cubic CoPt (No. 221) was studied in PET-OMat-S (machine-learned potential), where its V/N equals 13.6 Å3/atom. In the lab, CoPt (P4/mmm) shows a volume of 13.34 Å³/atom (diffraction).
Within PBE, monoclinic GeSiN2O (No. 9) ((001)-plane biaxial strain: +1.5%) is found to have a V/N of 13.5 Å3/atom.
Within SevenNet-0 (machine-learned potential), monoclinic ZrTiGeSi3 (No. 5) ((001)-plane biaxial strain: -2%) is found to have a V/N of 15.4 Å3/atom.
orthorhombic MoNb7N8 (No. 47) was studied in vdW-DF-C09, where its V/N equals 10.6 Å3/atom.
Within PBE, tetragonal Pb3C2Ge (No. 119) is found to have a V/N of 23.7 Å3/atom.
cubic In4PAs3 (No. 215) (under uniaxial strain of +0.8% in the [111] direction) was studied in r²SCAN, where its V/N equals 27.9 Å3/atom.
rhombohedral CoZnOTe (No. 160) ((0001)-plane biaxial strain: +0.5%) was studied in PBE, where its V/N equals 17.0 Å3/atom.
monoclinic magnesium metagermanate (MgGeO3) (No. 8) was studied in MACE-MPA-0 (machine-learned potential), where its V/N equals 11.3 Å3/atom. Measurements on MgGeO3 (C2/c) find a volume of 10.88 Å³/atom (293 K, diffraction).
rhombohedral BTO (No. 160) (under uniaxial strain of -1% in the [0001] direction) was studied in MACE-MPA-0 (machine-learned potential), where its V/N equals 13.4 Å3/atom. Experimentally, unstrained BaTiO3 (R3m) has a volume of 12.85 Å³/atom (diffraction).
orthorhombic W2MoN3 (No. 38) ((010)-plane biaxial strain: +3%) was studied in BLYP, where its V/N equals 11.2 Å3/atom.
rhombohedral PtCu6 (No. 166) ((0001)-plane biaxial strain: -3%) was studied in GFN1-xTB (tight binding), where its V/N equals 14.1 Å3/atom.
rhombohedral Mg2TiSiO6 (No. 146) was studied in r²SCAN, where its V/N equals 9.4 Å3/atom.